First-principles data

InGa2P3 (Cm)
functional: HSE06@PBE
computed minimum direct band gap: 1.502 eV

paraelectric LiNbO3, under uniaxial strain of +2% in the [1-100] direction
functional: HSE06@PBE
computed minimum direct band gap: 4.547 eV
measured: unstrained LiNbO3 (R3c): smallest direct gap = 3.8 eV (single crystal, optical absorption)

BaCaHf2O6 (P4/mmm), on the lattice of BaPbHf2O6
functional: HSE06@PBE
computed minimum direct band gap: 5.749 eV

chalcopyrite ZnSiAs2 (I-42d), -3% biaxial strain in the (001) plane, other dimensions held
functional: DFT-PBE
computed minimum direct band gap: 1.201 eV
measured: unstrained ZnSiAs2 (I-42d): smallest direct gap = 2.13 eV (300 K, A transition, electroreflectance)

Li4SrSe2Cl2 (P4/mmm, tetragonal)
functional: PBE0@PBE
computed minimum direct band gap: 4.865 eV

ordered SnS0.5Se0.5, 2D slab
functional: DFT-PBE
computed minimum direct band gap: 1.292 eV

ordered Mg0.75Hg0.25O (Cmmm, orthorhombic)
functional: GW (G0W0 from PBEsol)
computed minimum direct band gap: 2.235 eV

BaZrS3 (barium zirconium sulfide) (P3m1, trigonal)
functional: GW (G0W0 from LDA)
computed minimum direct band gap: 2.465 eV
measured: BaZrS3 (orthorhombic perovskite, Pnma): band gap = 1.96 eV (single crystal, 80 K, photoluminescence)

ordered K0.8Na0.2Cl (C2/m, monoclinic), biaxially strained by -2% in the (001) plane
functional: HSE06@PBE
computed minimum direct band gap: 6.340 eV

AuGaBr4 (C2/m), on the lattice of AuInBr4
functional: DFT (LDA)
computed minimum direct band gap: 0.289 eV

InGa2Al3N6 (indium gallium aluminum nitride) (Cm, monoclinic), biaxially strained by +2.4% in the (010) plane, cell otherwise fixed
functional: PBE+D3
computed minimum direct band gap: 1.625 eV

ordered Al0.5Ga0.5N (R-3m, rhombohedral)
functional: DFT-PBEsol
computed minimum direct band gap: 2.722 eV

ordered InTe0.5Se0.25S0.25 (P3m1, trigonal), biaxially strained by -2% in the (0001) plane
functional: HSE06@PBE
computed minimum direct band gap: 0.808 eV

PbZn5S6 (lead zinc sulfide) (P3m1, trigonal)
functional: DFT-PBEsol
computed minimum direct band gap: 1.129 eV

LiNbO3-type ZnSnO3 (R3c, rhombohedral), under uniaxial strain of +2% in the [11-20] direction
functional: DFT-PBE
computed minimum direct band gap: 1.232 eV
measured: unstrained ZnSnO3 (R3c): band gap = 3.4 eV

GeSb2S2Te2 (R3m, rhombohedral)
functional: rVV10
computed minimum direct band gap: 0.307 eV

Ru2Ge3 (P-4c2), +1.5% biaxial strain in the (001) plane, other dimensions held
functional: DFT-PBE
computed minimum direct band gap: 0.284 eV
measured: unstrained Ru2Ge3 (high-temperature, P-4c2): band gap = 0.34 eV (thermal gap)

WSeTe (P-6m2), +1.5% biaxial strain in the (0001) plane, other dimensions held
functional: PBE+D3(BJ)
computed minimum direct band gap: 0.546 eV

InB2N3 (Cm)
functional: DFT-PBE
computed minimum direct band gap: 2.501 eV

ordered Hg0.5Zn0.5Se (R3m, rhombohedral)
functional: B3LYP
computed minimum direct band gap: 1.142 eV

Ta3VO10 (tantalum vanadium oxide) (Pm, monoclinic), at 5 GPa
functional: DFT-PBEsol
computed minimum direct band gap: 1.637 eV

MgNb2O6 (magnesium niobium oxide) (P42/mnm, tetragonal), biaxially strained by -1.5% in the (001) plane, cell otherwise fixed
functional: DFT-PBE
computed minimum direct band gap: 2.369 eV
measured: unstrained MgNb2O6 (Pbcn): optical gap = 4.2 eV (single crystal, 15 K, optical absorption edge)

ordered Mg0.25Zn0.75O (P3m1, trigonal)
functional: rSCAN
computed minimum direct band gap: 1.711 eV
measured: Mg0.25Zn0.75O (alloy, wurtzite, P63mc): band gap = 3.8 eV (film, 300 K, optical absorption)

In6TeS2Se3, 2D slab, +1.2% in-plane biaxial strain
functional: HSE06@PBE
computed minimum direct band gap: 1.982 eV

MgSn5O6 (magnesium tin oxide) (Cm, monoclinic)
functional: HSE06+D3(BJ)
computed minimum direct band gap: 2.375 eV

ordered In0.75Ga0.25Te, 2D slab
functional: hybrid DFT (HSE06)
computed minimum direct band gap: 1.980 eV

ScGe2TaO6 (Fm-3m, cubic), at 1.5 GPa
functional: DFT (r2SCAN)
computed minimum direct band gap: 1.990 eV

InGa3P3As (Amm2)
functional: HSEsol
computed minimum direct band gap: 1.646 eV

rock-salt SrS (Fm-3m, cubic)
functional: GW (G0W0 from PBE)
computed minimum direct band gap: 4.470 eV
measured: smallest direct gap = 4.83 eV (NaCl type, single crystal, 2 K, direct gap at X point)

BN (Fmm2, orthorhombic), uniaxial ε_[010] = -3%, ε_⊥ = 0
functional: r2SCAN+rVV10
computed minimum direct band gap: 5.170 eV
measured: BN (hexagonal (layered), P63/mmc): smallest direct gap = 6.42 eV (film, 300 K, photocurrent excitation spectroscopy)

ordered W0.5Mo0.5S2 (P-3m1, trigonal), biaxially strained by -3% in the (0001) plane
functional: GLLB-SC
computed minimum direct band gap: 2.276 eV
measured: unstrained W0.5Mo0.5S2 (alloy, P63/mmc): smallest direct gap = 1.86 eV (300 K, A exciton transition energy, exciton binding not added)

In8Te3Se3S2 (P3m1)
functional: HSE06@PBE
computed minimum direct band gap: 0.538 eV